Computed values

We ran DFT-r2SCAN on orthorhombic strontium disulfide in Immm and found that its average volume per atom is 26.8 Å³/atom.
When rhombohedral Ga₄NP₂As in R3m is calculated with DFT-r2SCAN, the average volume per atom is 18.6 Å³/atom.
We ran DFT-r2SCAN on rhombohedral InCsO₂ in R3m and found that its average volume per atom is 17.2 Å³/atom.
When cubic InCuIrZr in F-43m is calculated with DFT-HSE06, the average volume per atom is 16.9 Å³/atom.
We ran DFT-PBEsol on tetragonal MgLiKTe₂ in I-4m2 and found that its average volume per atom is 29.9 Å³/atom.
When tetragonal ZnPt₄Mg₃ in I4/mmm is calculated with HSE12s, the average volume per atom is 15.1 Å³/atom.
We ran DFT-r2SCAN on SiC in P3m1 (+1.5% uniaxial strain along [11-20]) and found that its average volume per atom is 10.4 Å³/atom. In the lab, unstrained SiC (R3m) shows a volume of 10.33 Å³/atom (diffraction).
We ran DFT-HSE06 on tetragonal SnSiP₂ in I-42d and found that its average volume per atom is 21.4 Å³/atom.
When cubic HgV₃ in Pm-3n is calculated with DFT-PBEsol, the average volume per atom is 14.5 Å³/atom.
We ran DFT-HSE06 on tetragonal GaInAg₂Se₄ in I-4 and found that its average volume per atom is 26.7 Å³/atom.
We ran DFT-PBEsol on Ba6SnGeO2 in Fm-3m and found that its average volume per atom is 30.6 Å³/atom.
We ran DFT-r2SCAN on orthorhombic MoHg₃N₄ in Pmn2₁ and found that its average volume per atom is 15.9 Å³/atom.
We ran r²SCAN+D3(BJ) on In5PAs4 in I-4m2 and found that its average volume per atom is 27.5 Å³/atom.
We ran PET-OMAD-S+D3(BJ) (machine-learned potential) on monoclinic SnGeSSe₃ in Pm and found that its average volume per atom is 21.5 Å³/atom.
When AgZn2InO4 in I-42m is calculated with DFT-PBEsol, the average volume per atom is 13.6 Å³/atom.
We ran DFT-r2SCAN on ZrS2 in Fd-3m and found that its average volume per atom is 23.9 Å³/atom.
When monoclinic NbTaCu₂O₆ in C2/m is calculated with DFT-r2SCAN, the average volume per atom is 13.8 Å³/atom.
We ran DFT (LDA) on tetragonal Sc₂PSe in P4/mmm and found that its average volume per atom is 18.2 Å³/atom.
We ran rev-vdW-DF2 on rhombohedral Sn₂Pb₃S₂Se₃ in R3m (-0.5% biaxial strain in the (11-20) plane) and found that its average volume per atom is 28.2 Å³/atom.
When cubic TiZr₃O₈ in P-43m is calculated with r²SCAN+D3(BJ)-ATM, the average volume per atom is 10.8 Å³/atom.
We ran DFT-PBEsol on trigonal AlScYN₃ in P3m1 and found that its average volume per atom is 11.2 Å³/atom.
We ran DFT-PBEsol on orthorhombic In₃Pd₃Pt₃Sc₂Zr in Imm2 (-2% biaxial strain in the (100) plane) and found that its average volume per atom is 16.9 Å³/atom.
When hexagonal InCu₂Ag₃ in P-6m2 is calculated with PET-OMat-S (machine-learned potential), the average volume per atom is 17.0 Å³/atom.
We ran r²SCAN+SOC on tetragonal SnIn in P4/mmm and found that its average volume per atom is 26.9 Å³/atom.
We ran DFT-PBEsol on monoclinic thallium(I) hexafluoroantimonate in C2/m (-1% biaxial strain in the (001) plane) and found that its average volume per atom is 19.3 Å³/atom.
We ran DFT-PBEsol on orthorhombic K₄Br₂IClF₄ in Amm2 and found that its average volume per atom is 24.0 Å³/atom.
We ran MS-PBEl on ScKF4 in P4/mmm and found that its average volume per atom is 14.2 Å³/atom. Experimentally, ScKF4 (C2/m) has a volume of 16.71 Å³/atom (293 K, diffraction).
We ran AM05 on sanmartinite (zinc tungsten oxide) and found that its average volume per atom is 11.0 Å³/atom. Experimentally, it has a volume of 11.07 Å³/atom (293 K, diffraction).
When monoclinic Bi₂Ti₄SbAs₅ in Pm is calculated with DFT-HSE06, the average volume per atom is 18.9 Å³/atom.
When orthorhombic InLa₂Ge in Amm2 is calculated with SevenNet-0 (machine-learned potential), the average volume per atom is 30.0 Å³/atom.
When hexagonal ScLu₃B₈ in P6/mmm (+2% biaxial strain in the (11-20) plane) is calculated with DFT-PBEsol, the average volume per atom is 11.0 Å³/atom.
When Li2RaGeSe4 in I-42m (+0.8% biaxial strain in the (001) plane) is calculated with DFT-HSE06, the average volume per atom is 27.0 Å³/atom.